Computed values

crystal	space group	system	experimental value	functional	calculated band gap [eV]
orthorhombic Rb2AuBi	Cmcm, orthorhombic	-	-	HSE06	1.49
double perovskite Sr2InSbO6	-	start: r²SCAN	optical gap 4.0 eV (roughly, leaving aside a weak absorption at lower energies, at room temperature, by diffuse reflectance, on a powder)	GW (G0W0@r2SCAN)	4.14